First-principles data

compound; space group; system; theory; result
Pt3Te2; R32; -; r2SCAN+rVV10; net spin moment 0.00 Bohr magnetons per atom
Sm3InS6; Cmc21; (021) surface; r²SCAN; specific surface energy 0.65 J/m2
karrooite (magnesium dititanate); Cmcm; La on the Mg site; the study of a defect in HSE06 (with r2SCAN's lattice and size correction); "depth of the defect donor level from the conduction band edge (HSE06 hybrid functional) 0.38 eV; HSE06 depth of the defect's deepest level from the nearer band edge 0.98 eV"
Ca(SeH)I; P63mc; -; r2SCAN+rVV10; mean atomic volume 29.1 A^3/atom
GdSeI; Pmmn; -; an estimate of Ce³⁺'s light (PBEsol ΔSCF and a learned potential's force constants, scaled to measurement); predicted energy of the 5d–4f luminescence of Ce³⁺ 2.80 eV
MgCo2Ge2; I4/mmm; -; r²SCAN; "density ρ 6.49 g/cc; cohesive energy per atom 3.87 eV atom⁻¹; DOS(EF) 0.378 per eV per atom"
YCu2Sb2; P4/nmm; -; r²SCAN; "density ρ 7.28 g/cc; signed distance to the hull of all other phases (positive above) 209 meV per atom; cohesive energy per atom 3.75 eV atom⁻¹; DOS(EF) 0.24 per eV per atom"
Mg2HgSe3; Cmc21; -; an optimally tuned hybrid (PBE-based, with a spin-orbit correction); calculated Eg,dir − Eg,fund (OT hybrid functional) 0.00 eV